Simulation summary

DFT (PBE) gives ordered Ge0.5Sn0.5O2 in Cmmm a calculated smallest valence-to-conduction band gap at the same k-point of 1.012 eV. DFT (PBE) predicts that Co4 Fe2 Mn1 Ni5 in Pmm2 (biaxially strained by -0.8% in the (001) plane) has a longest Ni–neighbour distance in the first coordination sphere of 2.539 Å and a strain perpendicular to the (001) plane of 0.937 %. DFT (PBE) gives TiVGeSi3 in C2 a density of states N(E) averaged over approximately EF ± 0.2 eV of 0.345 states/eV per atom. DFT (PBEsol) predicts that Cu1 Ni1 Pd1 Sn1 in Pmm2 has a cell volume per atom of 14.0 Å³/atom. Experiment gives AgTaO3 (R3c) a volume of 12.10 Å³/atom (diffraction). MACE-MPA-0 (machine-learned potential) gives rhombohedral AgTaO3 in R3c a cell volume per atom of 12.5 Å³/atom. DFT (PBE) gives Al1 Nb1 Ru2 in P4/mmm a density of 9.041 g/cc, a ⟨dNN⟩ of 2.669 Å, a lattice parameter along the a axis of 3.114 Å, a unit cell dimension c of 6.099 Å and a mean bond length between the Al site and its 8 nearest neighbours of 2.659 Å. r2SCAN meta-GGA predicts that SrCaTi2O6 in I-42m (+1.6% biaxial strain in the (001) plane) (remark: doubtful) has an electron effective mass m* of 1.50 m_e. revPBE gives Pt2Pd2GeSi3 in Pm (remark: doubtful: it includes the strain energy of another functional's geometry) a formation enthalpy of -0.51 eV/atom. In experiments on Ni (fcc, Fm-3m), the ordered moment is 0.6 μB (for Ni, 0 K, neutron diffraction). LDA (VWN) gives bcc Ni a density of states N(E) averaged over approximately EF ± 0.2 eV of 1.896 states/eV per atom, a mean Fermi velocity ⟨vF⟩ of 2.414 10⁵ m/s, a spin polarisation near the Fermi level of -60.16 % and a maximum site-projected spin moment of 0.536 μB. DFT (PBE) gives SnSiO4 in Fmmm (remark: doubtful) a directionally averaged hole effective mass (harmonic mean) of 1.570 m_e. r2SCAN meta-GGA gives Sb1 Ti6 Zn1 in P-6m2 (at 7.5 GPa) a cell volume per atom of 16.1 Å³/atom. RPBE gives Mn2PtNi9 in P4/mmm a magnetic moment of 1.01 μB/atom. DFT-LDA predicts that PtNiGeSi in Pmn21 has a lattice parameter along the a axis of 3.477 Å, a lattice constant b of 5.484 Å, a unit cell dimension c of 5.813 Å, a density of 10.62 g/cc, a ⟨dNN⟩ of 2.383 Å and a d_min(Si–first shell) of 2.354 Å. As measured, Mg1 O3 Si1 (enstatite, Pbca) has a band gap of 8.8 eV (300 K, normal-incidence specular reflectance). HSE06@PBE predicts that Mg1 O3 Si1 in Pnma has a calculated smallest valence-to-conduction band gap at the same k-point of 7.494 eV. DFT-LDA gives Co1 Ni3 Si8 in C2/m a density of states N(E) averaged over approximately EF ± 0.4 eV of 0.197 states/eV per atom. DFT (PBEsol) gives ordered AlP0.5Sb0.5 in R3m (at 2 GPa) a cell volume per atom of 23.9 Å³/atom. DFT (PBEsol) predicts that Cd1 Li6 Tl5 in P3m1 has a formation enthalpy of -0.23 eV/atom. MACE-MPA-0+D3(BJ) (machine-learned potential) gives LuAlO3 in R32 a cell volume per atom of 10.9 Å³/atom. r²SCAN+D3(BJ) gives In4N3P in P-43m a cell volume per atom of 17.6 Å³/atom. MACE-MPA-0 (machine-learned potential) predicts that Hf1 O6 Ru1 Sr2 in P4/mmm (remark: not the ground state) has a shear modulus (VRH average) of 78.26 GPa, an E_VRH of 202.4 GPa, a νH of 0.293, a polycrystalline longitudinal elastic wave velocity vl of 6.277 km s⁻¹, a transverse elastic wave velocity in the polycrystal of 3.395 km s⁻¹ and a Debye temperature ΘD from the average sound velocity of 474.1 K. revPBE gives TaVO4 in Cmmm (spins ferromagnetic) (remark: doubtful: it includes the strain energy of another functional's geometry) a formation enthalpy of -2.44 eV/atom. LAK predicts that Al1 In1 O3 in R3c (remark: doubtful: it includes the strain energy of another functional's geometry) has a formation enthalpy of -2.59 eV/atom. r2SCAN meta-GGA predicts that Ge1 Ru1 Sc1 in P-62m (biaxially strained by -3.6% in the (0001) plane) (remark: doubtful) has a density of states N(E) averaged over approximately EF ± 0.2 eV of 0.445 states/eV per atom. Experiment gives AgI (F-43m) a = 6.486 Å (zincblende, 300 K) and a density of 5.67 g/cm³ (sphalerite). DFT (PBE) predicts that zinc-blende AgI has a lattice parameter along the a axis of 6.624 Å, a density of 5.365 g/cc and a ⟨dNN⟩ of 2.868 Å.